DFT results

Crystal, Symmetry, Case, expt., Theory, Remark, Result
OsSb2, Pnnm, +2% uniaxial strain along [100], -, HSE06@PBE, -, calculated smallest direct gap 1.166 eV
1T'-TaTe2, C2/m, -1% uniaxial strain along [100], -, PBE+D3(BJ), -, "density of states within about 0.2 eV of the Fermi level 0.357 states/eV per atom; energy relative to the unstrained cell 0.512 meV/atom; uniaxial stress, positive in tension -0.622 GPa"
tetragonal Sr2TiNbO6, P4/mmm, -, -, PBEsol, -, lowest optical phonon at the zone centre (negative if imaginary) 98.95 cm⁻¹
PbZrO2Se, P4/mmm, at 6 GPa, -, PBE, -, hole mass (harmonic mean over directions) 0.177 m_e
hcp silver, -, -, volume 17.81 Å³/atom (diffraction), PBE, -, volume 18 Å³/atom
rhombohedral Sc4C2Ge, R3m, fixed In4C2Ge cell, -, LDA, -, calculated band gap 0.0 eV
hexagonal TaPdGe, P-62m, -, -, PBE, -, density 12.37 g/cm³; mean distance to the nearest neighbour 2.571 Å; lattice constant a 6.581 Å; lattice constant c 3.864 Å; mean distance from the Ta site to its 11 nearest neighbours 2.896 Å
orthorhombic lithium iron nitride (Li3FeN2), Ibam, [010] axis strained uniaxially by +0.5%, -, PBEsol, -, magnetic moment 0.1 μB/atom
orthorhombic HfNiGeSi, Pmn21, ε_biax = +1.2% in the (010) plane, -, AM05, -, density of states within about 0.2 eV of the Fermi level 0.342 states/eV per atom
cubic TiV2, Fd-3m, [111] axis strained uniaxially by -0.75%, -, r²SCAN, -, volume 15 Å³/atom
tetragonal CsInClBr, P4mm, -, -, PBEsol, -, lowest optical phonon at the zone centre (negative if imaginary) -34.83 cm⁻¹
orthorhombic Ag2PdO2, Immm, under 4 GPa pressure, -, PBE, without LO-TO splitting, highest zone-center phonon 458 cm-1
1T-chromium diselenide, -, [11-20] axis strained uniaxially by +3%, -, LDA, -, density of states within about 0.2 eV of the Fermi level 0.641 states/eV per atom; mean Fermi velocity 3.501 10⁵ m/s; spin polarisation near the Fermi level 67.28 %; largest spin moment on one atom 2.710 μB
monoclinic ordered Si0.5Ge0.5, Pm, "+1.6% strain along the [010] axis, no transverse cell relaxation", -, PBE, -, mean distance to the nearest neighbour 2.420 Å; shortest distance from Si to its first shell of neighbours 2.396 Å; longest distance from Si to its first shell of neighbours 2.458 Å
LaCrGe3, P63/mmc, spins alternating (0001) planes, "LaCrGe3 (P63/mmc): volume 19.20 Å³/atom (295 K, diffraction)", PBE, -, volume 19 Å³/atom
orthorhombic Ni6GeSi5, Pmm2, -, -, PET-OMat-S (machine-learned potential), doubtful: it relaxed to a cell whose proportions differ from the given one's by over 8%, shear modulus (Hill average) 52.05 GPa; Young's modulus (Hill average) 141.5 GPa